Crystal & Symmetry & System & expt. & Method & Plasma energy of the free electrons [eV] \\
\hline
hexagonal Ta$_4$Al$_3$ & No. 191 & - & - & r2SCAN, from the optical spectrum & 4.22 \\
FeCoSi & Pnma & - & - & r2SCAN, from the optical spectrum & 4.88 \\
Sc3ReO & C2/m & - & - & r2SCAN, from the optical spectrum & 2.54 \\
hexagonal Ti$_5$Si$_3$C & No. 193 & - & - & r2SCAN, from the optical spectrum & 3.11 \\
Al10 Pr1 Ru2 & Cmcm, No. 63 & - & - & r2SCAN, from the optical spectrum & 2.23 \\
Sc3Sb2Se & Immm & - & - & r2SCAN, from the optical spectrum & 3.70 \\
tetragonal LiNi$_4$O$_5$ & No. 87 & - & - & r2SCAN, from the optical spectrum & 2.33 \\
Li2AuSn & F-43m & wavelength: 633, thickness: 10 & - & PBEsol, from the optical spectrum & 6.75 \\
cubic Ta$_3$Sb & No. 223 & - & - & r2SCAN, from the optical spectrum & 2.61 \\
1T'-TaTe$_2$ & - & - & plasma energy = 2.83 eV (in the basal plane, 300 K, ab-plane reflectance) & r2SCAN+D4, from the optical spectrum & 2.28 \\
monoclinic Hf$_3$ZrN & No. 8 & - & - & r2SCAN+rVV10, from the optical spectrum & 1.44 \\
orthorhombic VFe$_2$B$_4$ & No. 71 & - & - & r2SCAN, from the optical spectrum & 2.60 \\
orthorhombic Hf$_3$B$_4$ & No. 71 & - & - & r2SCAN, from the optical spectrum & 4.41 \\
tetragonal ZrTiN$_2$ & No. 123 & - & - & r2SCAN, from the optical spectrum & 7.73 \\
orthorhombic Hf$_3$SnN & No. 63 & - & - & r2SCAN, from the optical spectrum & 3.53 \\
delafossite CoPdO2 & R-3m & - & plasma energy = 4.13 eV (in the basal plane, at 295 K, from the optical conductivity, on a single crystal) & r2SCAN, from the optical spectrum & 3.77 \\
monoclinic FeCo$_4$Al & No. 12 & - & - & r2SCAN, from the optical spectrum & 5.91 \\
B19 WIr & No. 51 & wavelength: 555, thickness: 200 & - & PBEsol, from the optical spectrum & 6.68 \\
orthorhombic Sc$_4$Bi$_3$Se & No. 65 & - & - & r2SCAN, from the optical spectrum & 3.25 \\
beta-Nb$_2$N & - & - & - & r2SCAN, from the optical spectrum & 3.90 \\
rhombohedral La$_3$Pt$_4$ & No. 148 & - & - & r2SCAN+D4, from the optical spectrum & 2.48 \\
tetragonal Ac$_5$GeTe$_4$ & No. 87 & - & - & r2SCAN+rVV10, from the optical spectrum & 4.01 \\
orthorhombic Dy$_6$Ni$_2$Sn & No. 71 & - & - & r2SCAN, from the optical spectrum & 1.73 \\
La3B2N4 & Immm & - & - & r2SCAN, from the optical spectrum & 2.46 \\
trigonal V$_2$Mn$_3$Al & No. 164 & - & - & r2SCAN, from the optical spectrum & 3.91 \\
trigonal Sc$_3$Ir$_2$Cu & No. 164 & - & - & r2SCAN, from the optical spectrum & 4.81 \\
orthorhombic Nb$_2$Cr$_2$C$_3$ & No. 63 & wavelength: 633, thickness: 10 & - & r2SCAN, from the optical spectrum & 2.17 \\
tetragonal YCu$_2$Si$_2$ & No. 139 & - & - & r2SCAN, from the optical spectrum & 5.02 \\
tetragonal ScMn$_2$Al$_5$ & No. 139 & - & - & r2SCAN, from the optical spectrum & 2.93 \\
hexagonal Sr$_2$Ga$_3$Sn & No. 191 & - & - & r2SCAN, from the optical spectrum & 2.80 \\
ω-RuCu$_2$Al$_7$ & - & - & - & r2SCAN, from the optical spectrum & 3.34 \\
Sr2InGe & P21/m & - & - & r2SCAN, from the optical spectrum & 2.03 \\